Relaxed structures from a DFT study of Cd on Ga's site in Ga2O3 (R-3c)

They can include metastable forms and reference structures, such as a clean host or a free molecule. Learned potentials proposed many of the starting structures, and made any amorphous part.

A periodic cell (CdGa31O48, charge -1), relaxed in DD-RSH-CAM:
80
Lattice="-4.9855 -8.6352 0 -9.971 0 0 -4.9855 -2.8784 -8.9624" pbc="T T T"
Ga -14.954 -8.636 -8.661
Ga -9.97 -8.592 -8.686
Ga -12.422 -4.339 -8.686
Ga -7.514 -4.341 -8.686
O -8.845 -9.869 -7.897
O -14.09 -4.674 -7.895
O -6.971 -2.727 -7.896
O -14.032 -10.054 -7.826
O -11.693 -8.766 -7.836
O -16.642 -8.724 -7.825
O -14.188 -7.128 -7.825
O -9.197 -7.037 -7.846
O -11.463 -5.785 -7.848
O -6.497 -5.747 -7.837
O -9.244 -4.447 -7.846
O -11.714 -2.755 -7.836
Cd -4.984 -2.879 -7.229
Ga -12.463 -7.209 -7.013
Ga -7.464 -7.192 -7.013
Ga -9.979 -2.872 -7.013
Ga -17.449 -10.062 -6.423
Ga -12.474 -10.085 -6.422
Ga -14.941 -5.764 -6.423
Ga -9.969 -5.759 -6.433
O -15.711 -10.204 -5.587
O -13.222 -8.512 -5.587
O -8.231 -8.493 -5.585
O -15.932 -7.199 -5.586
O -10.947 -7.194 -5.598
O -13.204 -5.9 -5.585
O -8.236 -5.889 -5.599
O -10.724 -4.196 -5.599
O -8.473 -2.887 -5.584
O -10.796 -10.154 -5.51
O -5.751 -4.28 -5.51
O -13.361 -2.845 -5.51
Ga -14.954 -8.637 -4.775
Ga -9.977 -8.632 -4.767
Ga -12.453 -4.315 -4.768
Ga -7.476 -4.33 -4.767
Ga -4.984 -2.88 -4.271
Ga -12.464 -7.192 -4.188
Ga -7.479 -7.201 -4.188
Ga -9.963 -2.88 -4.188
O -6.494 -8.637 -3.357
O -14.199 -7.325 -3.356
O -9.222 -7.316 -3.369
O -11.693 -5.622 -3.369
O -8.99 -4.332 -3.37
O -3.991 -4.305 -3.361
O -6.712 -3.023 -3.36
O -9.213 -1.307 -3.356
O -4.244 -1.306 -3.36
O -11.505 -8.617 -3.321
O -6.725 -5.657 -3.319
O -11.675 -2.996 -3.319
Ga -9.969 -5.758 -2.529
Ga -4.962 -5.747 -2.545
Ga -7.477 -1.463 -2.545
Ga -2.51 -1.428 -2.545
Ga -9.991 -8.637 -1.965
Ga -12.45 -4.3 -1.965
Ga -7.465 -4.339 -1.965
Ga -14.954 -8.637 -1.945
O -8.265 -8.769 -1.172
O -13.426 -5.73 -1.172
O -8.216 -2.781 -1.174
O -13.231 -8.769 -1.094
O -10.735 -7.066 -1.124
O -5.733 -7.082 -1.094
O -8.456 -5.769 -1.122
O -5.729 -4.451 -1.119
O -10.715 -4.444 -1.124
O -3.252 -2.744 -1.118
O -10.944 -1.429 -1.093
O -5.969 -1.449 -1.118
Ga -12.463 -7.165 -0.297
Ga -7.503 -7.215 -0.297
Ga -9.939 -2.895 -0.297
Ga -4.983 -2.88 -0.291

A periodic cell (CdGa31O48, net moment 1 μB), relaxed in DD-RSH-CAM with forces of up to 0.11 eV/Å left:
80
Lattice="-4.9855 -8.6352 0 -9.971 0 0 -4.9855 -2.8784 -8.9624" pbc="T T T"
Ga -12.317 -4.314 -8.762
Ga -14.951 -8.623 -8.67
Ga -9.973 -8.606 -8.687
Ga -7.512 -4.34 -8.676
O -8.847 -9.91 -7.905
O -11.463 -5.767 -7.857
O -14.034 -4.685 -7.907
O -6.949 -2.727 -7.9
O -14.023 -10.028 -7.817
O -11.697 -8.755 -7.829
O -16.635 -8.715 -7.828
O -14.181 -7.007 -7.824
O -9.206 -7.044 -7.848
O -6.474 -5.744 -7.828
O -9.239 -4.447 -7.846
O -11.695 -2.754 -7.846
Cd -5.003 -2.862 -7.137
Ga -12.438 -7.189 -7.002
Ga -7.484 -7.196 -7.02
Ga -9.97 -2.867 -7.009
Ga -17.44 -10.062 -6.42
Ga -12.49 -10.065 -6.423
Ga -9.963 -5.748 -6.429
Ga -15.004 -5.825 -6.329
O -15.713 -10.211 -5.586
O -13.236 -8.492 -5.595
O -8.243 -8.501 -5.595
O -15.956 -7.239 -5.566
O -10.957 -7.18 -5.6
O -13.229 -5.885 -5.595
O -8.232 -5.894 -5.603
O -10.725 -4.194 -5.598
O -8.472 -2.882 -5.589
O -10.808 -10.154 -5.508
O -5.753 -4.284 -5.519
O -13.369 -2.853 -5.522
Ga -14.956 -8.661 -4.755
Ga -9.984 -8.628 -4.773
Ga -12.453 -4.317 -4.771
Ga -7.489 -4.329 -4.761
Ga -12.471 -7.192 -4.184
Ga -7.487 -7.211 -4.18
Ga -9.973 -2.889 -4.192
Ga -4.98 -2.877 -4.23
O -14.202 -7.329 -3.351
O -9.227 -7.319 -3.372
O -11.704 -5.62 -3.378
O -8.994 -4.332 -3.365
O -4.001 -4.308 -3.357
O -6.716 -3.029 -3.364
O -9.219 -1.313 -3.357
O -4.243 -1.308 -3.363
O -11.505 -8.618 -3.33
O -6.494 -8.643 -3.346
O -6.731 -5.658 -3.324
O -11.681 -2.998 -3.315
Ga -7.48 -1.464 -2.579
Ga -9.976 -5.764 -2.541
Ga -4.974 -5.752 -2.538
Ga -2.513 -1.428 -2.545
Ga -9.979 -8.631 -1.973
Ga -12.467 -4.309 -1.975
Ga -7.465 -4.339 -1.959
Ga -14.949 -8.631 -1.942
O -8.257 -8.769 -1.17
O -13.431 -5.734 -1.167
O -8.222 -2.772 -1.169
O -13.218 -8.781 -1.087
O -10.732 -7.068 -1.13
O -5.733 -7.079 -1.095
O -8.464 -5.757 -1.105
O -10.726 -4.464 -1.131
O -5.732 -4.453 -1.118
O -3.233 -2.747 -1.112
O -5.939 -1.465 -1.148
O -10.925 -1.423 -1.075
Ga -9.978 -2.915 -0.379
Ga -12.457 -7.159 -0.302
Ga -7.499 -7.214 -0.301
Ga -4.957 -2.901 -0.294

A periodic cell (CdGa31O48, charge +3, net moment 2 μB), relaxed in HSE06 with forces of up to 0.28 eV/Å left:
80
Lattice="-4.9855 -8.6352 0 -9.971 0 0 -4.9855 -2.8784 -8.9624" pbc="T T T"
Ga -12.237 -4.238 -8.78
Ga -10.023 -8.556 -8.675
Ga -14.905 -8.549 -8.669
Ga -7.526 -4.334 -8.72
O -11.538 -2.643 -7.98
O -16.63 -8.63 -7.918
O -9.209 -7.013 -7.869
O -9.235 -4.469 -7.854
O -7.101 -2.717 -7.898
O -14.036 -9.963 -7.815
O -8.854 -9.841 -7.812
O -11.715 -8.738 -7.799
O -14.208 -6.898 -7.797
O -11.496 -5.723 -7.833
O -6.412 -5.656 -7.804
Cd -5.19 -2.771 -7.296
Ga -7.477 -7.113 -7.08
O -13.483 -4.117 -7.09
Ga -9.869 -2.878 -7.051
Ga -12.463 -7.167 -6.993
Ga -17.198 -10.008 -6.678
Ga -12.538 -10.034 -6.398
Ga -9.986 -5.777 -6.422
Ga -15.02 -5.863 -6.227
O -13.113 -3.321 -6.094
O -8.386 -8.721 -5.889
O -15.726 -10.237 -5.59
O -13.284 -8.516 -5.555
O -10.973 -7.214 -5.598
O -8.236 -5.958 -5.601
O -10.744 -4.237 -5.575
O -8.503 -2.896 -5.584
O -10.838 -10.241 -5.502
O -16.05 -7.292 -5.549
O -13.26 -5.984 -5.497
O -5.754 -4.255 -5.512
Ga -10.041 -8.684 -4.805
Ga -7.54 -4.347 -4.782
Ga -14.995 -8.695 -4.721
Ga -12.387 -4.513 -4.627
Ga -12.514 -7.279 -4.156
Ga -9.993 -2.915 -4.189
Ga -7.439 -7.127 -4.067
Ga -5.163 -2.928 -4.127
O -9.205 -7.382 -3.451
O -4.233 -1.39 -3.506
O -6.546 -8.66 -3.367
O -9.012 -4.351 -3.356
O -4.01 -4.291 -3.403
O -11.732 -3.025 -3.374
O -11.513 -8.661 -3.319
O -14.246 -7.354 -3.298
O -11.726 -5.707 -3.305
O -6.714 -5.608 -3.301
O -6.832 -3.032 -3.308
O -9.274 -1.331 -3.315
Ga -9.96 -5.798 -2.565
Ga -7.543 -1.444 -2.557
Ga -2.564 -1.446 -2.605
Ga -4.971 -5.741 -2.52
Ga -9.986 -8.634 -1.99
Ga -14.978 -8.618 -1.904
Ga -12.461 -4.293 -1.93
Ga -7.492 -4.291 -1.905
O -8.266 -8.777 -1.227
O -10.681 -7.045 -1.194
O -13.458 -5.71 -1.155
O -5.921 -1.473 -1.191
O -8.466 -5.723 -1.105
O -10.73 -4.45 -1.148
O -5.741 -4.424 -1.119
O -3.223 -2.73 -1.139
O -13.232 -8.734 -1.015
O -5.751 -7.072 -1.037
O -8.25 -2.683 -1.032
O -10.888 -1.393 -0.987
Ga -12.402 -7.1 -0.445
Ga -10.016 -2.939 -0.371
Ga -7.544 -7.2 -0.314
Ga -4.951 -2.884 -0.304

A periodic cell (CdGa31O48, charge +3), relaxed in DD-RSH-CAM with forces of up to 0.30 eV/Å left:
80
Lattice="-4.9855 -8.6352 0 -9.971 0 0 -4.9855 -2.8784 -8.9624" pbc="T T T"
Ga -12.205 -4.238 -8.791
Ga -9.965 -8.565 -8.675
Ga -14.97 -8.509 -8.746
Ga -7.558 -4.311 -8.718
O -8.816 -9.913 -7.941
O -16.623 -8.602 -7.887
O -9.19 -7.02 -7.87
O -11.572 -2.667 -7.932
O -7.302 -2.573 -7.937
O -11.707 -8.743 -7.835
O -14.211 -6.912 -7.812
O -11.481 -5.729 -7.844
O -6.437 -5.643 -7.781
O -9.251 -4.468 -7.848
O -14.201 -9.934 -7.595
Cd -5.269 -2.768 -7.492
O -13.536 -4.09 -7.064
Ga -12.452 -7.181 -7.022
Ga -7.473 -7.103 -7.012
Ga -9.999 -2.989 -6.916
Ga -17.32 -9.893 -6.652
Ga -9.982 -5.809 -6.436
Ga -12.499 -10.058 -6.321
Ga -15.003 -5.845 -6.219
O -13.163 -3.324 -6.091
O -15.765 -10.228 -5.603
O -10.776 -10.242 -5.563
O -13.272 -8.54 -5.559
O -8.224 -8.538 -5.64
O -10.964 -7.236 -5.614
O -8.252 -5.922 -5.598
O -10.736 -4.261 -5.556
O -15.975 -7.258 -5.534
O -13.232 -5.998 -5.518
O -5.777 -4.244 -5.528
O -8.512 -2.91 -5.548
Ga -9.961 -8.681 -4.847
Ga -14.993 -8.696 -4.724
Ga -7.539 -4.383 -4.747
Ga -12.396 -4.528 -4.636
Ga -12.492 -7.298 -4.176
Ga -7.484 -7.238 -4.176
Ga -9.98 -2.916 -4.151
Ga -5.183 -2.935 -4.175
O -4.265 -1.405 -3.524
O -9.225 -7.371 -3.394
O -4.011 -4.293 -3.437
O -11.729 -3.023 -3.368
O -11.497 -8.674 -3.338
O -6.51 -8.691 -3.318
O -14.221 -7.367 -3.319
O -11.719 -5.703 -3.322
O -6.745 -5.672 -3.31
O -9.012 -4.356 -3.317
O -6.826 -3.041 -3.314
O -9.261 -1.347 -3.309
Ga -2.625 -1.449 -2.669
Ga -9.972 -5.808 -2.584
Ga -4.97 -5.752 -2.557
Ga -7.517 -1.446 -2.545
Ga -10.007 -8.607 -2
Ga -14.94 -8.651 -1.942
Ga -12.458 -4.289 -1.94
Ga -7.483 -4.303 -1.916
O -8.258 -8.775 -1.261
O -13.443 -5.697 -1.193
O -10.721 -4.41 -1.153
O -5.894 -1.474 -1.189
O -13.175 -8.777 -1.086
O -5.682 -7.082 -1.079
O -10.703 -7.023 -1.148
O -8.474 -5.752 -1.06
O -5.729 -4.439 -1.135
O -3.197 -2.706 -1.147
O -8.232 -2.707 -1.029
O -10.779 -1.284 -0.767
Ga -7.426 -7.189 -0.487
Ga -12.459 -7.132 -0.413
Ga -9.997 -2.917 -0.329
Ga -4.945 -2.9 -0.305
